First-principles data

| crystal | space group | system | method | remark | computed energy band gap [eV] | experiment |
|---|---|---|---|---|---|---|
| Ti2CuAl2 | I4mm | +1% biaxial strain in the (001) plane | vdW-DF3-opt1 | - | 0.0 | - |
| La2AsSe | C2/c | - | HSE06 | - | 0.0 | - |
| AlTi4C2Te | P-6m2 | in the Ti4AlC2Se lattice | r²SCAN+rVV10 | - | 0.0 | - |
| AlSI | P2_1/m | - | PBEsol+D3 | doubtful: it relaxed to a cell whose proportions differ from the given one's by over 8% | 1.2 | - |
| In3Al2N3Sb2 | Imm2 | - | PBEsol | - | 0.0 | - |
| CdSnO2 | Pmm2 | at 8 GPa | r²SCAN+D3(BJ) | - | 0.4 | - |
| Y8Te3Se | Amm2 | - | mBEEF | - | 0.0 | - |
| Sc4GeTe3 | Pm-3m | - | MS-B86bl | - | 0.0 | - |
| KNaZnCdSbAs | P3m1 | - | HSE06 | - | 0.8 | - |
| CsScH2P2O8 | P21/c | +3% uniaxial strain along [100] | HSEsol+SOC | - | 6.9 | - |
| InAg2Au2 | C2/c | - | HSEsol | - | 0.0 | - |
| ZrTiGe2O8 | I-4 | +2.4% biaxial strain in the (001) plane | TM | - | 2.5 | - |
| GaKGeO4 | I-4 | ordered, space group I-4, 100% unlike pairs | LDA | - | 3.5 | - |
| Cu4HfZrSe6 | Pm | -1.6% uniaxial strain along [010] | HSE06+D3(BJ) | - | 0.9 | - |
| FeSi2 | Fm-3m | +1% biaxial strain in the (111) plane | HSE06 | - | 0.0 | unstrained FeSi2 (beta (orthorhombic), Cmce): band gap 0.81 eV (single crystal, 70 K, optical transmission) |
| defect chalcopyrite mercury selenogallate | - | - | HSE06@PBE | - | 1.8 | band gap 1.95 eV (defect chalcopyrite, 298 K) |